DFT results

EAM (force field) gives α-TiPt (-2% (001) biaxial strain) a volume of 16.0 Å³/atom. When unstrained TiPt (Pm-3m) is measured, the volume is 16.26 Å³/atom (diffraction).
HSE06 hybrid DFT gives Cs2Cd2SSe2 [C2/m, #12] (-1% (100) biaxial strain) a volume of 34.0 Å³/atom.
SOGGA gives MgLa2ZrO6 [R-3, #148] a volume of 12.9 Å³/atom.
r2SCAN meta-GGA gives AuLiCuPSe4 [I-4, #82] a volume of 22.2 Å³/atom.
PBEsol+D3 gives LiAuH2 [R-3m, #166] (-2% [11-20] uniaxial strain) a volume of 9.4 Å³/atom.
r2SCAN meta-GGA predicts that wulfenite (lead(II) molybdate) (pressurized to 9 GPa) has a volume of 13.6 Å³/atom. Measurements on PbMoO4 (I41/a) at ambient pressure find a volume of 14.90 Å³/atom (diffraction).
r2SCAN meta-GGA predicts that NiAu3 [P4/mmm] (-1.5% biaxial strain in the (001) plane) has a volume of 15.7 Å³/atom.
r2SCAN meta-GGA gives VRuPdAu [Pmmm, #47] (remark: doubtful) a volume of 14.9 Å³/atom.
r2SCAN meta-GGA predicts that Hf2GeAs3 [P-4m2, #115] has a volume of 18.6 Å³/atom.
r2SCAN+D3(BJ) predicts that indium monotelluride [R3m, #160] (-1.5% (0001) biaxial strain) has a volume of 35.3 Å³/atom. In the lab, unstrained InTe (Fm-3m) shows a volume of 29.22 Å³/atom (diffraction).
DFT-LDA predicts that AgNCO [Cmcm, #63] (remark: doubtful: it relaxed to a cell whose proportions differ from the given one's by over 8%) has a volume of 14.2 Å³/atom.
SG4 gives BaPtIn5 [P4/mmm] a volume of 25.3 Å³/atom.
BEEF-vdW predicts that BeCd3Te2Se2 [Cmm2] has a volume of 29.8 Å³/atom.
mBEEF predicts that magnesium cyanamide [R-3m, #166] (+0.5% (11-20) biaxial strain) has a volume of 11.0 Å³/atom.
DFT (PBEsol) gives dihafnium sulfide [P6_3/mmc, #194] (+2.4% (10-10) biaxial strain) a volume of 19.4 Å³/atom.
r2SCAN meta-GGA gives MoNiAs [P-62m, #189] a volume of 13.4 Å³/atom.
SevenNet-0+D3(BJ) (machine-learned potential) predicts that Ba3Sr2N2S2 [Cm, #8] has a volume of 28.8 Å³/atom.
HSE06 hybrid DFT gives IrPdCuGa [F-43m, #216] (pressurized to 5 GPa) a volume of 13.2 Å³/atom.
DFT (PBEsol) gives ordered NbAs0.25P0.75 [C2, #5] (-0.75% (001) biaxial strain) a volume of 15.8 Å³/atom.
BEEF-vdW gives Ti3MoWAl [I4/mmm, #139] a volume of 16.2 Å³/atom.
AM05 gives TaVSn2 [I4mm, #107] (pressurized to 3 GPa) a volume of 19.8 Å³/atom.
DFT-LDA gives CuScSe2 [P3m1, #156] (remark: doubtful: it relaxed to a cell whose proportions differ from the given one's by over 8%) a volume of 21.6 Å³/atom.
HISS+SOC gives HfZrCSb [P6_3mc, #186] a volume of 17.4 Å³/atom.
DFT (PBEsol) gives lithium hexafluorostannate [P-31m, #162] a volume of 10.8 Å³/atom.
DFT (PBEsol) gives La2TiNbGe2 [P-4m2, #115] (+2% (001) biaxial strain) a volume of 22.7 Å³/atom.
SevenNet-0 (machine-learned potential) predicts that AgNaSn2Cl6 [R3, #146] has a volume of 29.6 Å³/atom.
DFT (PBEsol) gives In2Ga4AsP3Sb2 [C2, #5] a volume of 24.9 Å³/atom.
GFN1-xTB (tight binding) predicts that SnGe5Si2 [Cmm2] has a volume of 24.6 Å³/atom.
r2SCAN meta-GGA gives Li3Sc3Ag3Al2Ga [Imm2, #44] a volume of 16.7 Å³/atom.
DFT-LDA predicts that ordered Cd0.25Zn0.75Se [P-4m2, #115] has a volume of 23.1 Å³/atom.
DFT (PBEsol) gives magnesia [P6_3mc, #186] a volume of 12.0 Å³/atom. In experiments on MgO (Fm-3m), the volume is 9.33 Å³/atom (298 K, diffraction).
PET-OMat-S (machine-learned potential) gives LiSrP [R-3m, #166] a volume of 26.9 Å³/atom.